DFT results

Experimentally, the (110) surface of GaP (F-43m) has an ionisation energy of 6.01 eV ((110) face).
Task: estimate the PBE result for a (110)-oriented 3C-gallium(III) phosphide surface (thickness t = 17.3 Å).
Answer: ionization potential 5.28 eV

Q: What does PBEsol give for a (100)-oriented Mg$_{3}$H$_{2}$Cl$_{4}$ surface (I4/mmm) (thickness t = 7.3 Å)?
A: The ionization potential is 7.36 eV.